Computed values

Calculations on K2NaBi (space group #194) (-1% (0001) biaxial strain) with hybrid DFT (HSE06) yield a calculated electronic band gap of 0.4 eV.

Calculations on Ti6CoSe2 (space group #189) with MACE-MPA-0 (machine-learned potential) yield an E_form of -0.7 eV per atom.

Calculations on TaAu (space group #67) with DFT (r2SCAN) yield a lowest Γ-point phonon frequency excluding acoustic modes (imaginary reported as negative) of 40.48 cm^-1.

Calculations on NaCu3SSe (space group #156) with DFT (PBEsol) yield a stiffness matrix element C13 of 16.08 GPa, a stiffness matrix element C33 of 25.72 GPa, a stiffness matrix element C44 of 13.23 GPa, a Poisson's ratio (Voigt–Reuss–Hill average) of 0.282, an aggregate compressional wave velocity VP of 3.131 km/s and a shear sound speed (polycrystalline) of 1.724 km/s.

Calculations on LiVOsGe (space group F-43m) with DFT (r2SCAN) yield an orientationally averaged effective hole mass (harmonic average) of 0.548 m_0.

Calculations on CsKLi2Sn2S4 (space group #8) with DFT (PBEsol) yield an atomic volume of 27 Å³ per atom.

With DFT (PBEsol), we obtain for ZnHgSSe (space group Cc) an atomic volume of 24 Å³ per atom.

With hybrid DFT (HSE06), we obtain for K2PbSb2 (space group #72) a calculated electronic band gap of 0.6 eV.

Calculations on In2Al2N3Sb (space group Pmm2) with TM yield a calculated electronic band gap of 0.0 eV.

With DFT (LDA), we obtain for cubic Hf3N4 (uniaxial [110] strain of +1.5%) a calculated electronic band gap of 0.9 eV. In experiments on unstrained Hf3N4 (I-43d), the band gap is 2.05 eV (soft X-ray absorption and emission spectroscopy).

With hybrid DFT (HSE06), we obtain for Hf3InN (space group #221) (constrained to the Ti3InN lattice) a lowest Γ-point phonon frequency excluding acoustic modes (imaginary reported as negative) of -45.06 cm^-1.

With DFT (PBEsol), we obtain for Rb2ThSnS4 (space group #10) an elastic-constant Debye temperature TD of 235.7 K.

With rev-vdW-DF2, we obtain for In2SeI4 (space group #139) an E_form of -0.5 eV per atom.

Calculations on MgCu2VTe4 (space group #121) (constrained to the MgCu2SnTe4 lattice) with PET-OMat-S (machine-learned potential) yield a lowest Γ-point phonon frequency excluding acoustic modes (imaginary reported as negative) of 56.14 cm^-1.

With DFT (r2SCAN), we obtain for CdAg6Al (space group P4/mmm) an intrinsic resistivity at 300 K of 6 micro-ohm cm.

With RS-DDH, we obtain for AlB3N4 (space group #8) (uniaxial [100] strain of +1.6%) a calculated minimum vertical band gap of 4.774 eV.

With WC, we obtain for RbNa2CuO2 (space group I4/mmm) a calculated minimum vertical band gap of 2.102 eV.

With HISS, we obtain for MnSb2 (space group #140) an atomic volume of 23 Å³ per atom.

With PET-MAD-S 1.6 (machine-learned potential), we obtain for MgAuZn2 (space group #139) an atomic volume of 16 Å³ per atom.

With DFT (r2SCAN), we obtain for HfGeO4 (space group Cmmm) an orientationally averaged effective hole mass (harmonic average) of 1.659 m_0.

With MS-B86bl, we obtain for Ga2AsN (space group #115) an energy relative to the composition-weighted average of GaAs and GaN in their F-43m forms of 330.5 meV/atom.

Calculations on CsRbHgGeSe4 (space group I222) with DFT (r2SCAN) yield an average distance d_avg from Cs to the 14 nearest atoms of 3.818 Å.

Calculations on Rb4AuBr3 (space group #65) with hybrid DFT (HSE06) yield a calculated electronic band gap of 3.9 eV.

With DFT (r2SCAN), we obtain for CuAg2SnSe4 (space group #82) a density of electronic states g(E) within roughly 0.2 eV on either side of the Fermi level of 0.625 states/eV per atom.